Simulation summary

DFT (r2SCAN) gives La2ScZr4S10 (C2/m) a ΔH_f of -2.10 eV atom⁻¹.
G0W0 with spin-orbit coupling gives SrGa2Te4 (I422) a calculated band gap of 1.04 eV. In the lab, SrGa2Te4 (I4/mcm) shows a band gap of 0.93 eV (powder, 295 K, diffuse reflectance).
DFT (r2SCAN) gives a (11-20) slab of barium aluminum niobate (P6_3mc) a valence band maximum below the vacuum level of 6.02 eV.
DFT (r2SCAN) predicts that a (010) slab of perovskite SrIrO3 (Pnma) has a surface energy γ of 1.28 J m⁻².
DFT (PBEsol) gives LaPd3Si (P4mm) a G of 43 GPa and a modulus of elasticity of 117 GPa.
DFT (r2SCAN) gives NiWN2 (P6_3/mmc) a density ρ of 11.78 g/cm3, a ΔE vs. competing phases of 27 meV atom⁻¹, an atomisation energy per atom of 5.87 eV atom⁻¹ and a DOS at the Fermi level of 0.11 per eV per atom.
DFT (r2SCAN) gives PdSiSe (P2_13) a calculated minimum vertical gap between the valence and conduction bands of 0.89 eV.
HSE06, as a correction to r²SCAN+rVV10 predicts that a (10-14) slab of alpha-NaFeO2-type KBiSe2 has a HSE06 ionization potential of the most stable surface of 5.08 eV and an E_vac − E_C (HSE06) of 3.32 eV.
DFT (r2SCAN) predicts that the (010) surface of PbHf4Zr3O16 (P1) (remark: may be polar) has a surface energy γ of 1.43 J m⁻².
DFT (r2SCAN) gives PrNiIn2 (Cmcm) a ΔH_f of -0.52 eV atom⁻¹.
DFT (r2SCAN) gives the (112) surface of TiZnGa2 (P42/mmc) a surface energy γ of 1.26 J m⁻².
DFT (r2SCAN) gives a (11-22) slab of YZr2 (P6/mmm) a surface energy γ of 1.56 J m⁻².
r²SCAN+rVV10 predicts that a (001) slab of Cs2HfO3 (Cmce) has a surface energy γ of 0.35 J m⁻².
HSEsol predicts that Li2PbO2 (P-1) has a calculated band gap of 2.77 eV.
DFT (r2SCAN) predicts that the (110) surface of Ni2CuSn (Fm-3m) has a non-dissociative H2 adsorption energy with the r2SCAN functional of -0.24 eV.
DFT (r2SCAN) gives a (221) slab of Zr2TiSi2 (P4/mbm) a work function Φ of 3.90 eV.
r²SCAN+rVV10 gives SrLa2GeTe2 (P-3m1) an incompressibility of 50 GPa.
DFT (r2SCAN) predicts that ScHf4TaSi4 (P4/mnc) has a density ρ of 9.93 g/cm3, a ΔE vs. competing phases of 24 meV atom⁻¹, an atomisation energy per atom of 6.42 eV atom⁻¹ and a DOS at the Fermi level of 0.37 per eV per atom.
DFT (r2SCAN) gives the (101) surface of HfNi14Al (P4/mmm) a r²SCAN ΔE_ads(H) of -0.79 eV, a NH2 adsorption energy (r2SCAN) of -1.07 eV and an E_ads(H) − E_ads(NH2) (r²SCAN) of 0.28 eV.
DFT (r2SCAN) gives TiAu (P4/mmm) a ΔH_f of -0.43 eV atom⁻¹.
DFT (r2SCAN) gives a (103) slab of Zn4GeS6 (I-42d) (remark: may be polar) a surface energy γ of 0.71 J m⁻².
r²SCAN+rVV10 predicts that a (201) slab of As2Se2S (C2/m) has a surface energy γ of 0.20 J m⁻².
DFT (r2SCAN) predicts that Mg2ScO2(BO3) (Pbam) has an atomic volume of 10.0 Å^3/atom.
hybrid DFT (HSE06) gives NaBa2BiTe (P4/nmm) a calculated band gap of 0.67 eV.